Computed values

HSE06+D3 predicts that trigonal Ga7AlSe5S3 (No. 156) (+0.75% (0001) biaxial strain) has an atomic volume of 24.3 A^3/atom.
LAK gives Ga3Al2P4Sb (R3m) an onset of the high-absorption region (α ≥ 10/μm) of 2.801 eV, a R at 589 nm of 29.49 %, a refractive index at 589 nm of 3.376, an absorption index k at 589 nm of 0.054, a refractive index at 193 nm of 1.606 and an absorption index k at 193 nm of 2.679.
PBEsol predicts that La3NbO7 (Pnma) has a ΔEf of -3.36 eV/atom.
PET-MAD-S 1.6 (machine-learned potential) gives tetragonal Rb2AgBr7 (No. 139) (remark: without LO-TO splitting) a highest Γ-point phonon frequency of 261 cm-1.
LDA predicts that tetragonal LaBi (No. 123) (under 4.5 GPa) has a N(E) within ~0.2 eV of EF of 0.485 states/eV per atom.
LDA predicts that cubic K3SbO4 (No. 218) (remark: doubtful: it includes the strain energy of another functional's geometry) has a ΔEf of -1.76 eV/atom.
HSE06 predicts that monoclinic GaN4 (No. 12) has a computed band-gap energy of 0.00 eV.
PBEsol predicts that hexagonal Cr2FeN (No. 194) has a mass per unit volume of 7.659 g/cc, a mean NN distance of 2.075 angstrom, a unit cell dimension a of 2.612 angstrom, a c of 12.76 angstrom and an average of the 3 shortest interatomic distances from the Cr site of 1.941 angstrom.
r²SCAN gives rhombohedral In7NAs6 (No. 160) (+1.6% (0001) biaxial strain, out-of-plane dimension fixed) a mean NN distance of 2.565 angstrom, a min. N–1NN distance of 2.170 angstrom and a longest N bond length in the first coordination shell of 2.170 angstrom.
PBEsol gives orthorhombic Ag3AlS4 (No. 25) an atomic volume of 21.1 A^3/atom.
PBEsol gives rhombohedral TlCu2InCl6 (No. 148) (-1.5% axial strain in the [11-20] direction) a ΔE vs. the undeformed cell of 0.331 meV/atom and a σ (uniaxial, tension positive) of -0.185 GPa.
PET-MAD-S 1.6+D3(BJ) (machine-learned potential) gives orthorhombic CO2 (No. 60) (remark: without LO-TO splitting) a highest Γ-point phonon frequency of 2316 cm-1. Experiment gives CO2 (alpha-CO2 (cubic), Pa-3) a highest zone-centre phonon of 2344 cm⁻¹ (film, 65 K, infrared transmission spectroscopy).
PET-OMat-S (machine-learned potential) gives rhombohedral Au2AlInO4 (No. 166) an atomic volume of 13.3 A^3/atom.
HSE06 gives triclinic Mn3As2O8 (No. 2) (remark: not the ground state) a magnetization M of 1.15 μ_B/atom.
PBEsol predicts that monoclinic Ti5VC2 (No. 6) has a ΔEf of -0.43 eV/atom.
PBEsol gives cubic Sr2MnNbO6 (No. 225) (I4/mmm before relaxation) (remark: doubtful) an atomic volume of 11.7 A^3/atom.